DFT results

* MgZrN2 (space group I4_1/amd, No. 141): r2SCAN+rVV10 theoretical smallest valence-to-conduction band separation at the same k-point 0.98 eV
* Na2Pd(CN)4 (space group I4_1/a, No. 88): HSE06 theoretical smallest valence-to-conduction band separation at the same k-point 6.01 eV, crystal density 2.21 g/cm^3, formation energy with respect to competing phases 153 meV atom⁻¹
* YIn(BO3)2 (space group R-3, No. 148): HSE06 theoretical smallest valence-to-conduction band separation at the same k-point 6.36 eV
* AgGaSiS4 (space group I-4, No. 82): HSE06 theoretical smallest valence-to-conduction band separation at the same k-point 3.86 eV
* KPb2SbTe4 (space group C2/m, No. 12): r2SCANh theoretical smallest valence-to-conduction band separation at the same k-point 1.28 eV, crystal density 6.29 g/cm^3
* LuSF (space group Pnma, No. 62): HSE06 theoretical smallest valence-to-conduction band separation at the same k-point 3.79 eV
* TlMgCl3 (space group Pnma, No. 62): r2SCAN+rVV10 theoretical smallest valence-to-conduction band separation at the same k-point 4.72 eV
* 6H-RbMgCl3 (space group P6_3/mmc, No. 194): HSE06 theoretical smallest valence-to-conduction band separation at the same k-point 6.32 eV
* Sr5Hg7Ti12O36 (space group Imm2, No. 44): HSE06 theoretical smallest valence-to-conduction band separation at the same k-point 3.54 eV
* Bi2S2AtI (space group Pmm2, No. 25): HSE06 theoretical smallest valence-to-conduction band separation at the same k-point 1.87 eV
* BiTaO4 (space group C2/c, No. 15): r2SCAN+rVV10 theoretical smallest valence-to-conduction band separation at the same k-point 3.29 eV [experiment: BiTaO4 (P-1): band gap 2.77 eV (powder, UV-visible diffuse reflectance)]
* ZnSnS2 (space group Pbca): r²SCAN theoretical smallest valence-to-conduction band separation at the same k-point 2.43 eV
* WB2Se3S (space group P3m1, No. 156): HSE06 theoretical smallest valence-to-conduction band separation at the same k-point 2.46 eV
* CaAlSnN3 (space group R3m, No. 160): r²SCAN theoretical smallest valence-to-conduction band separation at the same k-point 2.37 eV
* NaCu2P (space group P4/nmm): HSE06 theoretical smallest valence-to-conduction band separation at the same k-point 0.61 eV
* LaTeI (space group Pmmn, No. 59): r²SCAN theoretical smallest valence-to-conduction band separation at the same k-point 2.36 eV
* TlTaBr8 (space group P-1, No. 2): HSE06 theoretical smallest valence-to-conduction band separation at the same k-point 2.60 eV, theoretical band gap with SOC 2.40 eV
* KTl2ScCl6 (space group Fm-3m, No. 225): HSE06 theoretical smallest valence-to-conduction band separation at the same k-point 5.10 eV
* Na3As-type Na3Sb: HSE06 theoretical smallest valence-to-conduction band separation at the same k-point 1.04 eV, theoretical band gap with SOC 0.84 eV [experiment: band gap 1.1 eV (hexagonal, n-type photocathode), band gap 1.1 eV (α)]
* ZnB28N28 (space group P321): HSE06 theoretical smallest valence-to-conduction band separation at the same k-point 4.59 eV
* Na3Y(BO3)2 (space group P212121): r²SCAN theoretical smallest valence-to-conduction band separation at the same k-point 4.22 eV
* CsYTe2 (space group R-3m, No. 166): HSE06 theoretical smallest valence-to-conduction band separation at the same k-point 2.75 eV
* HfS2 (space group I4_1/amd, No. 141): HSE06 theoretical smallest valence-to-conduction band separation at the same k-point 1.90 eV
* ZnInAsTe (space group Pmn2_1, No. 31): HSE06 theoretical smallest valence-to-conduction band separation at the same k-point 1.24 eV
* Th2N2ClF (space group R3m, No. 160): r²SCAN theoretical smallest valence-to-conduction band separation at the same k-point 2.45 eV
* NaAsTe2 (space group Cc, No. 9): HSE06 theoretical smallest valence-to-conduction band separation at the same k-point 1.40 eV
* Cs2Bi2ZrO6 (space group R-3m, No. 166): HSE06 theoretical smallest valence-to-conduction band separation at the same k-point 4.41 eV
* CsBi2CuS4 (space group Cmc21): HSE06 theoretical smallest valence-to-conduction band separation at the same k-point 1.27 eV, theoretical band gap with SOC 0.64 eV
* Tl2Cu2HfS4 (space group C2/m, No. 12): HSE06 theoretical smallest valence-to-conduction band separation at the same k-point 1.24 eV
* CsBaI3 (space group P4/nmm): HSE06 theoretical smallest valence-to-conduction band separation at the same k-point 4.47 eV
* CeInNSe2 (space group P4/nmm, No. 129): HSE06 theoretical smallest valence-to-conduction band separation at the same k-point 1.13 eV
* BaPbF4 (space group P4/mmm, No. 123): HSE06 theoretical smallest valence-to-conduction band separation at the same k-point 6.39 eV, theoretical band gap with SOC 5.05 eV, crystal density 6.22 g/cm^3, formation energy with respect to competing phases 6 meV atom⁻¹